Simulation summary

rSCAN run on NaZnSb (sodium zinc antimonide) (P4/nmm) (remark: doubtful) finished: average DOS within approximately ±0.2 eV of the Fermi level = 0.070 states/eV per atom
r2SCAN+rVV10 run on WReS4 (P-6m2), at 2 GPa finished: average DOS within approximately ±0.2 eV of the Fermi level = 0.523 states/eV per atom
PBEsol run on FeIr3 (Pm-3m) finished: average DOS within approximately ±0.2 eV of the Fermi level = 1.137 states/eV per atom, spin polarization around the Fermi energy = 2.27 %, GH = 241.9 GPa, E_VRH = 593.7 GPa, stiffness matrix element C11 = 614.4 GPa, stiffness matrix element C12 = 236.3 GPa
r2SCAN run on TaTi2Si6 (C222) finished: average DOS within approximately ±0.2 eV of the Fermi level = 0.278 states/eV per atom
PBE run on ZnSiN2 (zinc silicon nitride) (P-6m2) finished: average DOS within approximately ±0.2 eV of the Fermi level = 0.274 states/eV per atom, average Fermi velocity = 5.268 10⁵ m/s
PBE run on L12 scandium trialuminide (Pm-3m) finished: average DOS within approximately ±0.2 eV of the Fermi level = 0.340 states/eV per atom, average Fermi velocity = 6.989 10⁵ m/s, isotropically averaged Drude plasma energy = 5.704 eV, bulk resistivity × MFP, directional mean = 13.30 10⁻¹⁶ Ω m²
optB88-vdW run on InScPI (P4mm), at 1.5 GPa finished: average DOS within approximately ±0.2 eV of the Fermi level = 0.096 states/eV per atom
LDA run on CaY2CrO6 (R-3) finished: average DOS within approximately ±0.2 eV of the Fermi level = 0.564 states/eV per atom, spin polarization around the Fermi energy = 100 %, maximum local spin moment = 1.865 μ_B
PBEsol run on Ba2GeVS6 (P-3m1) finished: average DOS within approximately ±0.2 eV of the Fermi level = 0.361 states/eV per atom, spin polarization around the Fermi energy = 97.63 %, maximum local spin moment = 1.004 μ_B
PBEsol run on AgCoAl (I4mm), +4.5% biaxial strain in the (001) plane, other dimensions held finished: average DOS within approximately ±0.2 eV of the Fermi level = 0.532 states/eV per atom, strain-induced change in total energy = 49.31 meV/atom, half-trace of the in-plane stress tensor (compression negative) = 11.64 GPa
LAK run on zincblende Sn0.5Ge0.5 finished: average DOS within approximately ±0.2 eV of the Fermi level = 0.011 states/eV per atom
SCAN run on TaVS5 (Pm) finished: average DOS within approximately ±0.2 eV of the Fermi level = 0.163 states/eV per atom
r2SCAN run on ReTe2 (P63/mmc) finished: average DOS within approximately ±0.2 eV of the Fermi level = 0.798 states/eV per atom
PBE run on ZrCu (R-3m), on the lattice of TiCu finished: average DOS within approximately ±0.2 eV of the Fermi level = 0.839 states/eV per atom, average Fermi velocity = 4.516 10⁵ m/s
PBE run on ordered HgSe0.5Te0.5 (Amm2), on the lattice of Cd2SeTe finished: average DOS within approximately ±0.2 eV of the Fermi level = 0.382 states/eV per atom, average Fermi velocity = 5.924 10⁵ m/s
PBEsol run on LaPtNiSi2 (I4mm) finished: average DOS within approximately ±0.2 eV of the Fermi level = 0.439 states/eV per atom
PBE run on Ag5NBr2 (R-3m), on the lattice of Ag5NI2 finished: average DOS within approximately ±0.2 eV of the Fermi level = 0.201 states/eV per atom
PBEsol run on Pt2Pd2GeSi3 (Pm), -0.75% uniaxial strain along [010] finished: average DOS within approximately ±0.2 eV of the Fermi level = 0.275 states/eV per atom, strain-induced change in total energy = 0.285 meV/atom, uniaxial stress σ (positive in tension) = -0.639 GPa
PBEsol run on Zn3InPAs2 (P-6m2) finished: average DOS within approximately ±0.2 eV of the Fermi level = 0.436 states/eV per atom
rVV10 run on Ca2Bi2Te5 (P-3m1) finished: average DOS within approximately ±0.2 eV of the Fermi level = 0.721 states/eV per atom
PBEsol run on ZrSb2 (zirconium diantimonide) (Fddd) finished: average DOS within approximately ±0.2 eV of the Fermi level = 0.645 states/eV per atom
PBEsol run on SiGe (R-3m), on the lattice of SiSn (remark: doubtful) finished: average DOS within approximately ±0.2 eV of the Fermi level = 0.040 states/eV per atom
revPBE run on GaAlNAs (P3m1) finished: average DOS within approximately ±0.2 eV of the Fermi level = 0.135 states/eV per atom
PBE+D3(BJ) run on In2SbAsSeTe5 (Pm), -2% biaxial strain in the (001) plane (remark: doubtful) finished: average DOS within approximately ±0.2 eV of the Fermi level = 0.242 states/eV per atom
PBE run on NiTaN2 (P-6m2) finished: average DOS within approximately ±0.2 eV of the Fermi level = 0.824 states/eV per atom, average Fermi velocity = 1.757 10⁵ m/s, spin polarization around the Fermi energy = -24.02 %, maximum local spin moment = 0.596 μ_B
PBE run on FeB-type titanium monosilicide (Pnma), -2.4% uniaxial strain along [010] finished: average DOS within approximately ±0.2 eV of the Fermi level = 0.342 states/eV per atom, strain-induced change in total energy = 5.948 meV/atom, uniaxial stress σ (positive in tension) = -5.010 GPa
r2SCAN run on CuTaS3 (Amm2) finished: average DOS within approximately ±0.2 eV of the Fermi level = 0.357 states/eV per atom
PBEsol run on face-centered cubic nickel, -0.5% biaxial strain in the (111) plane finished: average DOS within approximately ±0.2 eV of the Fermi level = 1.634 states/eV per atom, average Fermi velocity = 2.858 10⁵ m/s, spin polarization around the Fermi energy = -79.29 %, maximum local spin moment = 0.615 μ_B, strain-induced change in total energy = 0.844 meV/atom, half-trace of the in-plane stress tensor (compression negative) = -2.487 GPa [lab value: unstrained Ni (Fm-3m): ordered moment 0.6 μB (for Ni, reduced to saturation at 0 K)]
LDA run on ScTaB2 (Pmn21), +1.5% uniaxial strain along [010], other dimensions held finished: average DOS within approximately ±0.2 eV of the Fermi level = 0.527 states/eV per atom
PBEsol run on NiAs-type chromium monoantimonide finished: average DOS within approximately ±0.2 eV of the Fermi level = 0.569 states/eV per atom, average Fermi velocity = 4.635 10⁵ m/s, spin polarization around the Fermi energy = 25.73 %, maximum local spin moment = 2.649 μ_B [lab value: ordered moment 2.7 μB (hexagonal, for Cr, neutron diffraction)]
r2SCAN run on Al2Pb (P-3m1) finished: average DOS within approximately ±0.2 eV of the Fermi level = 0.451 states/eV per atom, average Fermi velocity = 12.63 10⁵ m/s
optB88-vdW run on TaMo (Cmmm), +1.6% biaxial strain in the (001) plane finished: average DOS within approximately ±0.2 eV of the Fermi level = 0.706 states/eV per atom, average Fermi velocity = 6.732 10⁵ m/s, strain-induced change in total energy = 7.547 meV/atom, half-trace of the in-plane stress tensor (compression negative) = 4.394 GPa